Computed values

| crystal | symmetry | case | method | remark | result | observed |
|---|---|---|---|---|---|---|
| CoNi5Ir | Cm | - | r²SCAN | - | theoretical electronic band gap 0.00 eV | - |
| Ba4NI4F | Pban | - | HSE06, on r2SCAN+rVV10's cells | - | pressure derivative of the energy gap calculated with HSE06 -153 meV per GPa; HSE06 band gap volume deformation potential 3.83 eV | - |
| PbZrO3 | Pnma | - | r²SCAN | - | formation energy from the elements -2.63 eV atom⁻¹ | - |
| TaBS | P-3m1 | - | r2SCAN+rVV10 | - | spin polarization of the current (negative for minority spin) 0.0 % | - |
| simple cubic Sb | - | - | GGA-PBE | - | theoretical electronic band gap 0.00 eV | Sb (amorphous): band gap 0.1 eV |
| YP3O9 | Cc | - | r2SCAN0 | - | theoretical electronic band gap 8.85 eV | - |
| Ti2NbRh3As3 | Imm2 | - | r²SCAN | - | atomic volume 17.1 Å3/atom | - |
| Cs3RuO5 | Ibam | - | r²SCAN | - | largest atom-resolved magnetic moment 0.93 Bohr magnetons; magnetization 0.06 T; E(lowest non-FM order) − E(FM) -7 meV per magnetic atom | - |
| Be2B2O5 | C2/c | - | r²SCAN | - | shear modulus of elasticity 68 GPa; Young's modulus E 172 GPa | - |
| ThMnCoP2 | I4/mmm | - | r²SCAN | - | formation energy from the elements -0.96 eV atom⁻¹ | - |
| defect chalcopyrite CdGa2Te4 | - | - | HSEsol | - | atomic volume 31.4 Å3/atom | volume 31.32 Å³/atom (diffraction) |
| K2CoMnO4 | I-4 | - | r²SCAN | - | largest atom-resolved magnetic moment 2.82 Bohr magnetons; magnetization 0.00 T; absolute value of the spin polarization at E_F 100 % | - |
| K2BaCrAs2 | C2/m | - | r²SCAN | - | formation energy from the elements -0.63 eV atom⁻¹ | - |
| YHg2 | P6/mmm | - | GGA-PBE | - | net magnetization 0.00 Bohr magnetons per atom | - |
| Lu2ThWO8 | I-4 | - | r²SCAN | - | atomic volume 13.0 Å3/atom | - |
| Ti3Fe2Co2Sn | R-3m | - | GGA-PBEsol | - | atomic volume 13.0 Å3/atom | - |
| NaLiBa2F6 | P4/mbm | - | r²SCAN | - | atomic volume 13.9 Å3/atom | - |
| TlVMoBr6 | Cm | - | r2SCAN+U+rVV10 | - | atomic volume 31.7 Å3/atom | - |
| chalcopyrite MgSiAs2 | I-42d | - | HSE | - | theoretical electronic band gap 1.82 eV | band gap 1.83 eV |
| Cs3Ni2O4 | Cmcm | - | r2SCAN+rVV10 | the magnetic order is undecided | net magnetization 0.11 Bohr magnetons per atom | - |
| ZrNi4P2 | P4_2/mnm | - | r2SCAN+rVV10 | - | net magnetization 0.00 Bohr magnetons per atom | - |
| Y2Cu6Zn11 | R-3m | - | r²SCAN | - | net magnetization 0.00 Bohr magnetons per atom | - |
| Rb3BO3 | P-1 | - | GGA-PBE | - | atomic volume 22.3 Å3/atom | - |
| CaLu2Ag2S5 | R3m | - | HSE06 with spin-orbit coupling | - | theoretical electronic band gap 2.42 eV | - |
| FeTaO4 | P2/c | - | HSE | - | theoretical electronic band gap 3.67 eV | - |
| CaMn2N2 | Immm | spins: c | r2SCAN with spin-orbit coupling | - | E_inv (r2SCAN, negative for inverted bands) 0.57 eV | - |
| Li2CrCl4 | C2/m | - | r2SCAN+rVV10 | - | net magnetization 0.00 Bohr magnetons per atom | - |
| MnRhZn | Imm2 | - | r²SCAN | - | atomic volume 13.8 Å3/atom | - |
| OsSi2P4 | Cmc2_1 | - | r²SCAN | - | formation energy from the elements -0.34 eV atom⁻¹ | - |
| YTaWB6 | P6mm | - | GGA-PBE | - | ρ_calc 9.74 g/cm^3; formation energy ΔE_cp relative to the most competing phases 89 meV per atom; E_coh 7.00 eV atom⁻¹; D(E_F) 0.24 per eV per atom | - |
| CrNbO4 | I4_1md | - | r²SCAN | - | formation energy from the elements -2.71 eV atom⁻¹ | - |
| BiIrOS2 | Pnma | - | r2SCAN+D4 | - | atomic volume 17.5 Å3/atom | - |